First-principles data

With DFT (PBEsol), we obtain for Fe3GaTe2 (space group P63/mmc) (remark: the magnetic order is undecided) a largest atomic moment of 2.20 μB, a magnetisation of 0.60 T, a size of the spin polarisation at Fermi level of 42 % and a lead of parallel spins over the best other order of 2 meV per magnetic atom. In the lab, it shows an ordered moment of 1.68 μB (hexagonal layered van der Waals, for Fe, 3 K, vibrating sample magnetometry) and a saturation moment per atom of 0.8403 μB (single crystal, 3 K, vibrating sample magnetometry).

With r2SCAN meta-GGA, we obtain for tetragonal TiSr8Sb (space group #129) a largest atomic moment of 0.93 μB and a size of the spin polarisation at Fermi level of 8 %.

Calculations on tetragonal Cu2YO4 (space group #88) with r2SCAN+U yield a largest atomic moment of 0.64 μB.

Calculations on cubic PdFe3 (space group #223) with r2SCAN meta-GGA yield a largest atomic moment of 3.04 μB, a magnetisation of 2.04 T, a size of the spin polarisation at Fermi level of 59 % and a lead of parallel spins over the best other order of 251 meV per magnetic atom.

Calculations on FeTe2 (space group Pa-3) with r2SCAN+rVV10 yield a largest atomic moment of 3.00 μB, a magnetisation of 0.00 T, a size of the spin polarisation at Fermi level of 0.00 % and a lead of parallel spins over the best other order of -32 meV per magnetic atom.

Calculations on rhombohedral MnLiF3 (space group #148) with r2SCAN+U yield a largest atomic moment of 4.21 μB, a magnetisation of 0.00 T and a lead of parallel spins over the best other order of -2 meV per magnetic atom.

With r2SCAN+U, we obtain for triclinic WV4O9 (space group #2) a largest atomic moment of 1.51 μB, a magnetisation of 0.13 T and a lead of parallel spins over the best other order of -34 meV per magnetic atom.

Calculations on monoclinic ULi3F6 (space group #11) with r2SCAN+U (remark: the magnetic order is undecided) yield a largest atomic moment of 2.60 μB, a magnetisation of 0.33 T and a lead of parallel spins over the best other order of 0.0 meV per magnetic atom.

With r2SCAN meta-GGA, we obtain for Fe5Sn (space group P-3m1) a largest atomic moment of 2.87 μB, a magnetisation of 1.93 T, a size of the spin polarisation at Fermi level of 35 % and a lead of parallel spins over the best other order of 70 meV per magnetic atom.

Calculations on rhombohedral La6Sr21O26 (space group #160) with r2SCAN meta-GGA (remark: the magnetic order is undecided) yield a largest atomic moment of 0.16 μB, a magnetisation of 0.00 T, a size of the spin polarisation at Fermi level of 0.00 % and a lead of parallel spins over the best other order of -2 meV per magnetic atom.

Calculations on Nb6V3O11 (space group C2/m) with r2SCAN+U yield a largest atomic moment of 2.16 μB, a magnetisation of 0.00 T and a lead of parallel spins over the best other order of -175 meV per magnetic atom.

Calculations on monoclinic TiBO3 (space group #15) with r2SCAN+U (remark: the magnetic order is undecided) yield a largest atomic moment of 0.75 μB, a magnetisation of 0.25 T and a lead of parallel spins over the best other order of 0.0 meV per magnetic atom.

Calculations on V3BN (space group Cmcm) with r2SCAN meta-GGA yield a largest atomic moment of 0.67 μB, a magnetisation of 0.00 T, a size of the spin polarisation at Fermi level of 0.00 % and a lead of parallel spins over the best other order of -12 meV per magnetic atom.

Calculations on trigonal V2TiO3 (space group #164) with r2SCAN meta-GGA yield a largest atomic moment of 2.03 μB and a magnetisation of 0.00 T.

With r2SCAN meta-GGA, we obtain for orthorhombic Ni4Co3Fe (space group #38) a largest atomic moment of 3.02 μB, a magnetisation of 1.52 T, a size of the spin polarisation at Fermi level of 32 % and a lead of parallel spins over the best other order of 104 meV per magnetic atom.

With r2SCAN meta-GGA, we obtain for hexagonal CoMnSi a largest atomic moment of 3.28 μB, a magnetisation of 0.00 T, a size of the spin polarisation at Fermi level of 0.00 % and a lead of parallel spins over the best other order of -23 meV per magnetic atom. When CoMnSi (TiNiSi type, Pnma) is measured, the ordered moment is 3 μB (for Mn, approximate).

With r2SCAN meta-GGA, we obtain for Ba7Ru8O24 (space group Pm-3m) (remark: the magnetic order is undecided) a largest atomic moment of 1.25 μB, a magnetisation of 0.43 T, a size of the spin polarisation at Fermi level of 26 % and a lead of parallel spins over the best other order of -1 meV per magnetic atom.

With r2SCAN meta-GGA, we obtain for trigonal Mn7CuLiTe12 (space group #164) a largest atomic moment of 4.22 μB, a magnetisation of 0.55 T, a size of the spin polarisation at Fermi level of 100 % and a lead of parallel spins over the best other order of 14 meV per magnetic atom.

With r2SCAN meta-GGA, we obtain for orthorhombic CoCaO3 (space group #74) a largest atomic moment of 1.94 μB, a magnetisation of 0.56 T, a size of the spin polarisation at Fermi level of 39 % and a lead of parallel spins over the best other order of 27 meV per magnetic atom.

With r2SCAN meta-GGA, we obtain for rhombohedral Mo7V3Se18 (space group #166) (remark: the magnetic order is undecided) a largest atomic moment of 2.40 μB, a magnetisation of 0.06 T and a lead of parallel spins over the best other order of 0.0 meV per magnetic atom.

With r2SCAN meta-GGA, we obtain for rhombohedral Fe3Mn2Zr (space group #160) a largest atomic moment of 3.96 μB, a magnetisation of 0.00 T, a size of the spin polarisation at Fermi level of 0.00 % and a lead of parallel spins over the best other order of -45 meV per magnetic atom.

With r2SCAN meta-GGA, we obtain for trigonal Ni2CoFe3 (space group #164) a largest atomic moment of 3.09 μB, a magnetisation of 2.14 T and a size of the spin polarisation at Fermi level of 76 %.

Calculations on trigonal V3Mg8YbO12 (space group #164) with r2SCAN+U yield a largest atomic moment of 2.22 μB, a magnetisation of 0.00 T and a lead of parallel spins over the best other order of -225 meV per magnetic atom.

Calculations on CaMgN (space group C2/m) with r2SCAN meta-GGA yield a largest atomic moment of 0.01 μB, a magnetisation of 0.02 T and a size of the spin polarisation at Fermi level of 6 %.

Calculations on cubic Sn7CuCo12MnZr7 (space group #216) with DFT (PBEsol) (remark: the magnetic order is undecided) yield a largest atomic moment of 2.66 μB, a magnetisation of 0.11 T, a size of the spin polarisation at Fermi level of 96 % and a lead of parallel spins over the best other order of -4 meV per magnetic atom.

Calculations on hexagonal Fe3Mn4 (space group #191) with r2SCAN meta-GGA yield a largest atomic moment of 3.82 μB, a magnetisation of 0.91 T and a size of the spin polarisation at Fermi level of 9 %.

Calculations on Cr3N2 (space group I4/mmm) with r2SCAN meta-GGA yield a largest atomic moment of 2.37 μB, a magnetisation of 0.48 T and a size of the spin polarisation at Fermi level of 26 %.

With r2SCAN+U, we obtain for tetragonal AlFeK2O4 (space group #82) a largest atomic moment of 3.79 μB, a magnetisation of 0.00 T and a lead of parallel spins over the best other order of -3 meV per magnetic atom.

With HSE06 hybrid DFT, we obtain for ZnMnS2 (space group P-4m2) a largest atomic moment of 4.29 μB, a magnetisation of 0.00 T and a lead of parallel spins over the best other order of -76 meV per magnetic atom.

Calculations on tetragonal GaYPr8 (space group #123) with r2SCAN meta-GGA (remark: 4f moments left out) yield a largest atomic moment of 0.25 μB, a magnetisation of 0.00 T and a size of the spin polarisation at Fermi level of 0.00 %.

With r2SCAN+U, we obtain for breathing pyrochlore Cr4GaLiO8 a largest atomic moment of 2.39 μB, a magnetisation of 0.00 T and a lead of parallel spins over the best other order of -38 meV per magnetic atom.

Calculations on Fe3Ge2O8 (space group C2/m) with r2SCAN+U yield a largest atomic moment of 3.99 μB, a magnetisation of 0.00 T and a lead of parallel spins over the best other order of -68 meV per magnetic atom.